First-principles data

We ran HSE06 on Mg2NbN3 (No. 14) and found that its volume per atom is 10.4 Å3/atom. We ran r2SCAN on spinel cadmium chromite (No. 227) and found that its volume per atom is 11.4 Å3/atom. Experimentally, it has a volume of 11.34 Å³/atom (diffraction). We ran r2SCAN on Zr3Te4S2 (No. 156) and found that its volume per atom is 29.7 Å3/atom. We ran r²SCAN+U on CsCu3O2 (No. 164) and found that its volume per atom is 20.9 Å3/atom. In experiments on it, the volume is 21.65 Å³/atom (diffraction). When Tm(SeO3)Cl (No. 62) is calculated with r²SCAN+rVV10, the volume per atom is 17.4 Å3/atom. We ran HSEsol on ZrPtSn (F-43m) and found that its volume per atom is 20.9 Å3/atom. When TcFe5 (P4/mmm) is calculated with r2SCAN, the volume per atom is 12.1 Å3/atom. We ran HSE06 on aragonite-type lanthanum borate and found that its volume per atom is 12.4 Å3/atom. In the lab, it shows a volume of 12.52 Å³/atom (diffraction). We ran HSE06 on diopside (calcium magnesium metasilicate) (No. 15) and found that its volume per atom is 11.1 Å3/atom. When it is measured, the volume is 10.98 Å³/atom (diffraction). We ran r²SCAN+rVV10 on PtAg (No. 187) and found that its volume per atom is 15.8 Å3/atom. When Pt2GaSb (No. 31) is calculated with r²SCAN+rVV10, the volume per atom is 17.8 Å3/atom. When Mg4ZnO5 (C2/m) is calculated with r2SCAN, the volume per atom is 9.3 Å3/atom. When Na2Sr3I8 (C2/m) is calculated with r2SCAN, the volume per atom is 45.2 Å3/atom. We ran r2SCAN on AgZnGaSe3 (Cc) and found that its volume per atom is 24.2 Å3/atom. We ran r²SCAN+rVV10 on MgSb4Se7 (No. 12) and found that its volume per atom is 26.9 Å3/atom. We ran r2SCAN on Dy2BC (C2/m) and found that its volume per atom is 18.9 Å3/atom. We ran HSE06 on AlSbO3 (R3m) and found that its volume per atom is 11.4 Å3/atom. We ran r²SCAN+rVV10 on calcium thiogallate (No. 166) and found that its volume per atom is 22.3 Å3/atom. In experiments on CaGa2S4 (P21/c), the volume is 22.55 Å³/atom (270 K, diffraction). We ran r²SCAN+rVV10 on Y3GaS6 (Cmc21) and found that its volume per atom is 22.6 Å3/atom. We ran r2SCAN on CuAl3As2Se2 (No. 115) and found that its volume per atom is 22.2 Å3/atom. We ran r2SCAN on Li2PtO2 (No. 71) and found that its volume per atom is 10.4 Å3/atom. When AgCuCdSiSe4 (No. 82) is calculated with r2SCAN, the volume per atom is 23.9 Å3/atom. We ran r²SCAN+U on yavapaiite-type BaGe(PO4)2 (No. 12) and found that its volume per atom is 13.0 Å3/atom. In experiments on it, the volume is 12.95 Å³/atom (293 K, diffraction). We ran HSE06 on Mg2SnGeP4 (No. 82) and found that its volume per atom is 23.5 Å3/atom.